- tetragonal Cr2FeGaN (P4/mmm), +2.4% biaxial strain parallel to (001), zero out-of-plane strain: DFT (LDA) mean density of states in a window of roughly ±0.2 eV centred on EF 0.923 states/eV per atom, spin polarisation of the electronic states near the Fermi level -4.76 %, highest spin moment of any atom 1.061 Bohr magnetons, magnetocrystalline anisotropy energy (MAE, easy axis positive) -0.002 meV per atom, uniaxial magnetocrystalline anisotropy constant Ku (positive for easy axis) -0.027 MJ/m³, orbital magnetic moment of the most magnetic element 0.066 Bohr magnetons
- cubic O3SSr4 (P-43m): DFT-r2SCAN V/N 24.9 Å³/atom
- tetragonal Co5Pd4 (I4/mmm): rSCAN net spin moment 1.22 μB/atom
- hexagonal CCuNS (P6_3mc), -1.6% [1-100] uniaxial strain: DFT-PBEsol V/N 16.5 Å³/atom [experiment: unstrained CCuNS (Pbca): volume = 16.53 Å³/atom (diffraction)]
- monoclinic AgGaMg2SeTe3 (Cm), Cm ordering, 50% unlike pairs: CAM-B3LYP computed band gap 4.02 eV
- FeRuZn6 (Cmcm), +2.25% shear strain between [010] and [001]: DFT-r2SCAN average distance from each atom to its closest neighbor 2.596 Å, shortest Zn–neighbor distance in the first coordination shell 2.565 Å, longest Zn–neighbour distance in the first coordination sphere 2.794 Å
- monoclinic Al2O7Ti2 (C2/m): GW (G0W0 from PBEsol) computed direct band gap 5.507 eV
- orthorhombic AlFe3Mn4 (Immm): PBEsol+DMFT largest local d moment surviving at long times in the paramagnet 2.155 Bohr magnetons, largest unscreened (instantaneous) d-shell local moment 2.502 Bohr magnetons
- rhombohedral As4Ga3In5N4 (R3m): GAM (remark: doubtful: it includes the strain energy of another functional's geometry) heat of formation 0.26 eV/atom
- rhombohedral CuFe2IO6 (R3): DFT-PBEsol (remark: not the ground state) net spin moment 1.00 μB/atom
- tetragonal Co3Pd5 (P4/mmm): DFT (LDA) net spin moment 0.93 μB/atom
- tetragonal CdLi2SiTe4 (I-42m), -0.75% [001] uniaxial strain: TM computed band gap 1.51 eV
- tetragonal MoO6TaV (P4_2nm): SevenNet-l3i5 (machine-learned potential) (remark: not the ground state; doubtful: it relaxed to a cell whose proportions differ from the given one's by over 8%; without LO-TO splitting) highest-frequency Γ mode without LO–TO splitting 774 cm⁻¹
- tetragonal B7NP6 (I-4m2), -1.5% equibiaxial strain in (001): mBJ average electron effective mass 0.39 mₑ
- trigonal Al3Ga5S3Se5 (P3m1), under an applied pressure of 1.5 GPa: HSE06+D3(BJ) computed direct band gap 2.338 eV
- cubic CaO6PRaSc (F-43m): DFT-HSE06 computed band gap 5.35 eV
- monoclinic CoGePd3Si3 (Pm): PET-OMat-S (machine-learned potential) lowest zone-center optical phonon frequency (negative if imaginary) 98.27 cm⁻¹
- tetragonal Ag2As2Ba (I4/mmm), under an applied pressure of 4 GPa: DFT-r2SCAN mean density of states in a window of roughly ±0.2 eV centred on EF 0.337 states/eV per atom
- orthorhombic Ag5GaMn2 (Pbam): DFT-PBEsol (remark: not the ground state) V/N 16.0 Å³/atom
- TlSe-type InGaSe2 (I4/mcm), started as P4/ncc: DFT-HSE06 computed band gap 0.00 eV
- tetragonal CuTiV2 (P4mm): RPA@r2SCAN heat of formation 0.04 eV/atom
- hexagonal CoY (P6_3/mmc): DFT-HSE06 mean density of states in a window of roughly ±0.2 eV centred on EF 0.469 states/eV per atom, spin polarisation of the electronic states near the Fermi level -9.78 %, highest spin moment of any atom 1.669 Bohr magnetons
- orthorhombic CoTaTi (Fmmm), +3% equibiaxial strain in (010): PET-MAD-S 1.6 (machine-learned potential) strain energy Es 15.59 meV per atom, avg. in-plane stress (+ = tension) 5.577 GPa
- tetragonal Ga2Se4Te (I4/m), -1% [001] uniaxial strain: GLLB-SC computed direct band gap 2.895 eV